First-principles data

ordered Zn0.5Cd0.5CuF4 in #97; PBE; volume: 12.0 Å³ per atom
defect chalcopyrite HgAl2Te4, at 4 GPa; PBEsol; volume: 28.6 Å³ per atom
Cd5MgS3Se3 in #156; MACE-MPA-0 (machine-learned potential); volume: 27.7 Å³ per atom
In4N3As in Amm2; PBE; volume: 19.1 Å³ per atom
ordered Sn0.25Si0.75 in #156; GFN1-xTB (tight binding); volume: 24.1 Å³ per atom
TiIrSi in #62; PBEsol; volume: 14.3 Å³ per atom
TaC in F-43m; PET-OMat-S (machine-learned potential); volume: 14.1 Å³ per atom; vs measured: TaC (Fm-3m): volume 11.04 Å³/atom (diffraction)
AlCu in #11, -2% biaxial strain in the (010) plane; PET-MAD-S 1.6 (machine-learned potential); volume: 13.2 Å³ per atom; vs measured: unstrained AlCu (C2/m): volume 14.03 Å³/atom (diffraction)